Simulation summary

GGA-PBEsol gives LaScSbTe [R3m] (remark: without LO-TO splitting) a highest Γ-point phonon frequency of 201 cm⁻¹.
GGA-PBEsol gives Au₅Sn₂ [P4/mmm] (remark: without LO-TO splitting) a highest Γ-point phonon frequency of 149 cm⁻¹.
PET-MAD-S 1.6 (machine-learned potential) gives LaAlSi₂ [P3̄m1] (remark: without LO-TO splitting) a highest Γ-point phonon frequency of 375 cm⁻¹.
PET-OMAD-S (machine-learned potential) gives W2Nb [Cmcm] (+1.2% biaxial strain in the (100) plane) (remark: without LO-TO splitting) a highest Γ-point phonon frequency of 240 cm⁻¹.
r²SCAN predicts that BaYAgS₂Se [Cmcm] (remark: without LO-TO splitting) has a highest Γ-point phonon frequency of 274 cm⁻¹.
vdW-DF gives GaAuBi₂ [R3m] (remark: without LO-TO splitting) a highest Γ-point phonon frequency of 152 cm⁻¹.
GGA-PBEsol gives Ca₂Ti₂SnSiO₁₀ [C2] ((010) biaxial strain, ε = +1.5%) (remark: without LO-TO splitting) a highest Γ-point phonon frequency of 902 cm⁻¹.
optB86b-vdW predicts that VRhGe [F-43m] (remark: without LO-TO splitting) has a highest Γ-point phonon frequency of 252 cm⁻¹.
r²SCAN predicts that Ba₂AgAs [Fm3̄m] (remark: without LO-TO splitting) has a highest Γ-point phonon frequency of 95 cm⁻¹.
GGA-PBEsol gives NbTiC [P4/nmm] (remark: without LO-TO splitting) a highest Γ-point phonon frequency of 607 cm⁻¹.
GGA-PBEsol gives Ta₆NiPt₃ [Amm2] ((100) biaxial strain, ε = +1.5%) (remark: without LO-TO splitting) a highest Γ-point phonon frequency of 184 cm⁻¹.
r²SCAN gives Au2Al [Cmc21] (remark: without LO-TO splitting) a highest Γ-point phonon frequency of 258 cm⁻¹.
GGA-PBEsol gives MgBeSbH [P3m1] (remark: without LO-TO splitting) a highest Γ-point phonon frequency of 1619 cm⁻¹.
SG4 gives thallic phosphate [I4̄] (remark: without LO-TO splitting) a highest Γ-point phonon frequency of 973 cm⁻¹.
PET-OMat-S (machine-learned potential) predicts that LiTaIrGa [F4̄3m] (remark: without LO-TO splitting) has a highest Γ-point phonon frequency of 418 cm⁻¹.
GGA-PBEsol gives SrZn₂AgGa [I4mm] (remark: without LO-TO splitting) a highest Γ-point phonon frequency of 190 cm⁻¹.
GGA-PBEsol gives aluminum orthoarsenate [P2₁] (remark: without LO-TO splitting) a highest Γ-point phonon frequency of 1077 cm⁻¹.
MACE-MPA-0 (machine-learned potential) gives ordered AlAs₀.₂Sb₀.₈ [R3m] (sheared by +1.5% between the [0001] and [112̄0] axes) (remark: without LO-TO splitting) a highest Γ-point phonon frequency of 318 cm⁻¹.
GGA-PBEsol gives ordered Si₀.₅Sn₀.₅ [P6₃mc] (at p = 2 GPa) (remark: without LO-TO splitting) a highest Γ-point phonon frequency of 354 cm⁻¹.
GGA-PBEsol predicts that VPd₇ [I4/mmm] (remark: without LO-TO splitting) has a highest Γ-point phonon frequency of 230 cm⁻¹.
GGA-PBEsol gives Na₃In₃SeS₅ [P31m] (at p = 2 GPa) (remark: without LO-TO splitting) a highest Γ-point phonon frequency of 284 cm⁻¹.
CHGNet 0.3.0 (machine-learned potential) gives Ba₆InGaO₁₀ [I4̄2m] ((001) biaxial strain, ε = -1.5%) (remark: without LO-TO splitting) a highest Γ-point phonon frequency of 569 cm⁻¹.
vdW-DF gives BiGeTe₂ [R3̄m] (remark: without LO-TO splitting) a highest Γ-point phonon frequency of 132 cm⁻¹.
r²SCAN gives MoIr₄Al₃ [P4/mmm] (remark: without LO-TO splitting) a highest Γ-point phonon frequency of 375 cm⁻¹.
r²SCAN gives vanadium aluminium carbide MAX phase (-1% [112̄0] uniaxial strain) (remark: without LO-TO splitting) a highest Γ-point phonon frequency of 711 cm⁻¹.
PET-OMat-S (machine-learned potential) predicts that ScTi3Sb2P2 [P3m1] (remark: without LO-TO splitting) has a highest Γ-point phonon frequency of 392 cm⁻¹.
r2SCAN+D3(BJ) predicts that beta-divanadium pentoxide ((001) biaxial strain, ε = -1.2%) (remark: without LO-TO splitting) has a highest Γ-point phonon frequency of 1106 cm⁻¹. When unstrained V2O5 (P21/m) is measured, the highest zone-centre phonon is 1017 cm⁻¹ (powder, Raman spectroscopy).
CHGNet 0.3.0 (machine-learned potential) gives GeS2 [P3121] (+1.5% biaxial strain in the (0001) plane) (remark: without LO-TO splitting) a highest Γ-point phonon frequency of 325 cm⁻¹.
HSE gives Pt₃Pd [I4/mmm] ((001) biaxial strain, ε = -1.5%) (remark: without LO-TO splitting) a highest Γ-point phonon frequency of 206 cm⁻¹.
r2SCAN+D3(BJ) gives Zr₂SnS₅Se [P3m1] (at p = 3 GPa) (remark: without LO-TO splitting) a highest Γ-point phonon frequency of 368 cm⁻¹.
HSE gives MnCo [Pmma] (+1% biaxial strain in the (001) plane, other dimensions held) (remark: without LO-TO splitting) a highest Γ-point phonon frequency of 305 cm⁻¹.
GGA-PBEsol gives BaScTe₂F [P4/mmm] (remark: without LO-TO splitting) a highest Γ-point phonon frequency of 322 cm⁻¹.